When C8H16N2O8S2 (P-1) at ambient pressure is measured, the volume is 9.32 Å³/atom (295 K, diffraction). At the rVV10 level, C$_{8}$H$_{16}$N$_{2}$O$_{8}$S$_{2}$ (P$\bar{1}$) (under 4.5 GPa) shows a V/N of 7.9 A^3/atom.
When LiO (P63/mmc) is measured, the volume is 8.37 Å³/atom (diffraction). According to DFT-LDA, LiO (Cmce) (remark: doubtful: it relaxed to a cell whose proportions differ from the given one's by over 8%) has a V/N of 8.2 A^3/atom.
According to MS1, TiTaNb (P3m1) has a V/N of 17.5 A^3/atom.
According to DFT-LDA, inverse Heusler Mn$_{2}$CoGe (F$\bar{4}$3m) (-2.25% (001) biaxial strain) has a V/N of 10.8 A^3/atom.